First-principles data

1. tetragonal tantalum nitride (TaN) (I4₁md, no. 109), +1.6% isotropic strain within the (001) plane: evGW0@PBEsol computed bandgap energy 0.95 eV; vs experiment: unstrained TaN (ε, hexagonal B35): band gap = 0 eV (a metal, no gap)
2. Zn3SSe2 (I-4m2), +2.4% biaxial strain in the (001) plane, other dimensions held: TASK computed bandgap energy 2.89 eV
3. VRhGe (F-43m): DFT (PBEsol) computed bandgap energy 0.34 eV
4. ReB2-type B₂Ru (P6₃/mmc, no. 194), uniaxial strain ∥ [0001]: -1%: hybrid DFT (HSE06) computed bandgap energy 0.00 eV; vs experiment: unstrained B2Ru (Pmmn): band gap = 0 eV (a metal, no gap)
5. cubic palladium silicide (PdSi) (Pm-3m, no. 221): PBEsol+DMFT computed bandgap energy 0.00 eV; vs experiment: PdSi (B31, Pnma): band gap = 0 eV (a metal, no gap)
6. monoclinic copper mercury aluminum telluride (CuHg₂AlTe₄) (Cm, no. 8): HISS computed bandgap energy 1.14 eV
7. tetragonal AsB₄PSb₂ (I-42m, no. 121), biaxially strained by +3% in the (001) plane, cell otherwise fixed: DFT-LDA computed bandgap energy 0.60 eV
8. rhombohedral Mg₃S₃Se₂Zn₂ (R3m, no. 160), uniaxial strain ∥ [1-100]: -0.75%: DFT (PBEsol) computed bandgap energy 1.93 eV
9. MgPbP2O8 (C2/m), on the lattice of MgSnP2O8: WC computed bandgap energy 1.19 eV
10. monoclinic titanium niobium carbide (Ti₂NbC₂) (C2/c, no. 15): hybrid DFT (HSE06) computed bandgap energy 0.00 eV
11. 15R-CSi (R3m, no. 160): DD-PBE0 computed bandgap energy 2.93 eV; vs experiment: band gap = 3.0 eV (15R, indirect)
12. orthorhombic intermetallic PtPd₂ (Cmcm, no. 63), uniaxial strain ∥ [001]: -3%: rev-vdW-DF2 computed bandgap energy 0.00 eV
13. monoclinic lutetium tin oxide (Lu₂Sn₂O₇) (C2/m, no. 12): vdW-DF computed bandgap energy 2.06 eV
14. tetragonal zinc cadmium sulfide (ZnCd₃S₄) (I-42m, no. 121): evGW0@PBEsol computed bandgap energy 2.29 eV
15. triclinic In₂SSe₃Zn (P1, no. 1): hybrid DFT (HSE06) computed bandgap energy 2.06 eV
16. ZrTiNSe (R3m), on the lattice of ZrTiCSe: hybrid DFT (HSE06) computed bandgap energy 0.00 eV